First-principles data

Experimentally, Ca3SbN (Pm-3m) has a volume of 22.87 Å³/atom (diffraction). With r2SCAN, we obtain for orthorhombic Ca3SbN (Cmcm, orthorhombic) an atomic volume of 23.8 Å^3/atom. With r2SCAN, we obtain for trigonal Sc2CF2 (P-3m1, trigonal) an atomic volume of 12.5 Å^3/atom. Calculations on hexagonal AlB2 (aluminium diboride) (P6/mmm, hexagonal) with r2SCAN yield an atomic volume of 8.5 Å^3/atom. With r2SCAN+rVV10, we obtain for K2SnS3 (P-1) an atomic volume of 29.2 Å^3/atom. Measurements on ZnCl2 (P21/c) find a volume of 25.33 Å³/atom (diffraction). With r2SCAN, we obtain for γ-zinc(II) chloride an atomic volume of 25.0 Å^3/atom. With r2SCAN, we obtain for rhombohedral Mo6Se7 (R3, rhombohedral) an atomic volume of 23.0 Å^3/atom. With r2SCAN, we obtain for rhombohedral LaLu(CN2)3 (R3c, rhombohedral) an atomic volume of 17.2 Å^3/atom. With r2SCAN+rVV10, we obtain for RhTeBr (Pmmn) an atomic volume of 25.2 Å^3/atom. Calculations on rhombohedral Ba2SrTeO6 (R-3, rhombohedral) with r2SCAN+rVV10 yield an atomic volume of 15.7 Å^3/atom. In the lab, Nb4O5 (P42/nmc) shows a volume of 11.83 Å³/atom (diffraction). Calculations on Nb4O5 (P42/nmc) with r2SCAN+rVV10 yield an atomic volume of 11.8 Å^3/atom. Calculations on cubic Bi3InS6 (Ia-3, cubic) with r2SCAN+rVV10 yield an atomic volume of 26.4 Å^3/atom. Calculations on In2Ta3S6 (P-62m) with r2SCAN yield an atomic volume of 21.2 Å^3/atom. Calculations on monoclinic Nd2AlN3 (C2/c, monoclinic) with r2SCAN yield an atomic volume of 14.6 Å^3/atom. With r2SCANh, we obtain for rhombohedral TlZn7Be6PS13 (R3, rhombohedral) an atomic volume of 17.8 Å^3/atom. Calculations on monoclinic Hg5Cd12GeSe6S12 (Cm, monoclinic) with r2SCAN+rVV10 yield an atomic volume of 26.0 Å^3/atom. Calculations on rhombohedral HgTi4Se8I (R3m, rhombohedral) with r2SCAN+rVV10 yield an atomic volume of 33.9 Å^3/atom.